{"compound": "Pb6SnPTe6", "space_group": "No. 1", "system": "dopants close together", "method": "r2SCAN+rVV10", "remark": "doubtful: it includes the strain energy of another functional's geometry", "pair association energy (negative favors association) [eV]": 0.151}
{"compound": "2H-NbS2", "space_group": "P63/mmc", "system": "Br substituting for S, 6.25% Br", "method": "r2SCAN+rVV10", "remark": "doubtful: the cells may differ in a second way, such as a distortion that only some of them made, so their differences needn't come from the stated change", "electronic DOS in a window of about ±0.4 eV centered on the Fermi energy [states/eV per atom]": 0.537}
{"compound": "CuAlSTe", "space_group": "No. 40", "method": "HSE06", "lattice parameter a [angstrom]": 8.107, "cell length b [angstrom]": 8.107, "unit-cell edge length c [angstrom]": 11.19, "theoretical density [g/cm^3]": 4.520, "average nearest-neighbor distance ⟨dNN⟩ [angstrom]": 2.389, "average distance from Te to its 4 nearest neighbors [angstrom]": 2.593}
{"compound": "SrMg5Y4 intermetallic", "space_group": "No. 123", "system": "substitutional Lu impurity at the Y site (Lu(Y)) (next to 8 Mg and 6 Y), 1 out of 16", "method": "r²SCAN", "lattice parameter a [angstrom]": 3.864, "unit-cell edge length c [angstrom]": 19.59, "average bond length at the dopant site (14 nearest neighbors) [angstrom]": 3.507, "atomic volume change ΔΩ/Ω0 [%]": -0.396}
{"compound": "PtPd3Te4Se4", "space_group": "No. 8", "method": "rev-vdW-DF2", "enthalpy of formation [eV per atom]": -0.31}
{"compound": "MgScGa intermetallic", "space_group": "No. 194", "system": "(10-10) slab, 16.4 Å thick layer", "method": "optB88-vdW", "remark": "doubtful: it includes the strain energy of another functional's geometry", "surface energy [J/m^2]": 1.59}
{"compound": "Ca2Pd2In intermetallic", "space_group": "No. 15", "method": "HSE06", "electronic DOS in a window of about ±0.4 eV centered on the Fermi energy [states/eV per atom]": 0.336}
{"compound": "Mg2Sc3Pd3 intermetallic", "space_group": "No. 193", "system": "substitutional Zr impurity at the Sc site (Zr(Sc)), 1 out of 12", "method": "MACE-MPA-0 (machine-learned potential)", "substitution energy [eV]": 0.48}
{"compound": "Fe4Pt2Pd3 intermetallic", "space_group": "No. 12", "system": "(001) slab, 15.3 Å thick layer", "method": "r²SCAN", "computed bandgap [eV]": 0.00}
{"compound": "rock-salt MgSe", "space_group": "Fm-3m", "system": "Co substituting for Mg, 1 in 27", "method": "r²SCAN", "net magnetic moment of the simulation cell (spin only) [μB]": 3, "maximum local spin moment [μB]": 2.480}
{"compound": "LiSnS2", "space_group": "R-3m", "system": "(10-10) surface, 5.4 Å film", "method": "LDA", "remark": "doubtful: it includes the strain energy of another functional's geometry", "surface energy [J/m^2]": 0.54}
{"compound": "cobalt thallium selenide Co2TlSe2", "space_group": "No. 139", "method": "SevenNet-l3i5 (machine-learned potential)", "mean atomic volume [Å3/atom]": 20.5, "experimental value": "volume 19.73 Å³/atom (diffraction)"}
{"compound": "Ta5Nb3O12", "space_group": "P1", "method": "r²SCAN", "mean atomic volume [Å3/atom]": 13.7}
{"compound": "ordered CdTe0.375Se0.5S0.125", "space_group": "No. 8", "method": "HSE06", "average distance from S to its 4 nearest neighbors [angstrom]": 2.609, "average distance from Te to its 4 nearest neighbors [angstrom]": 2.811}
{"compound": "ordered MoAs0.5P0.5", "space_group": "No. 187", "system": "substitutional Mn impurity at the Mo site (Mn(Mo)), 1 out of 18", "method": "r2SCAN+rVV10", "remark": "doubtful: it includes the strain energy of another functional's geometry", "substitution energy [eV]": 0.57}
{"compound": "La2Bi2O4TeSe", "space_group": "No. 6", "method": "PBEsol", "mean atomic volume [Å3/atom]": 21.6}
{"compound": "L10 VIr", "space_group": "P4/mmm", "system": "(101) surface, 13.1 Å film", "method": "HSE06", "electronic DOS in a window of about ±0.2 eV centered on the Fermi energy [states/eV per atom]": 0.571}
{"compound": "Ag4Al5 intermetallic", "space_group": "No. 12", "method": "PBEsol", "electronic DOS in a window of about ±0.4 eV centered on the Fermi energy [states/eV per atom]": 0.324}
{"compound": "Au3Ag2 intermetallic", "space_group": "No. 83", "system": "(110) slab, 4.5 Å thick layer", "method": "LDA", "remark": "doubtful: it includes the strain energy of another functional's geometry", "surface energy [J/m^2]": 1.74}
{"compound": "IrIBr2", "space_group": "No. 5", "method": "HSE06", "computed bandgap [eV]": 2.46}
{"compound": "cesium rhodium oxide Cs4RhO4", "space_group": "No. 12", "method": "MACE-MPA-0 (machine-learned potential)", "mean atomic volume [Å3/atom]": 25.9}
{"compound": "Pb5SnS3Se3", "space_group": "No. 156", "system": "substitutional Sb impurity at the S site (Sb(S)) (site 1 of 3), 1 out of 9", "method": "M06-SX", "computed widest band gap in the vicinity of the Fermi level [eV]": 0.324, "maximum local spin moment [μB]": 0.130}
{"compound": "(10-10)-oriented Pd6Ge2As surface", "space_group": "No. 189", "system": "17.8 Å thick layer", "method": "r²SCAN", "average nearest-neighbor distance ⟨dNN⟩ [angstrom]": 2.513, "slab thickness d between the centres of the outermost atoms [angstrom]": 15.87, "shortest interatomic distance d_min [angstrom]": 2.446}
{"compound": "La3Te2S", "space_group": "No. 164", "system": "substitutional P impurity at the Te site (P(Te)), 1 out of 8", "method": "PBEsol", "electronic DOS in a window of about ±0.4 eV centered on the Fermi energy [states/eV per atom]": 0.592}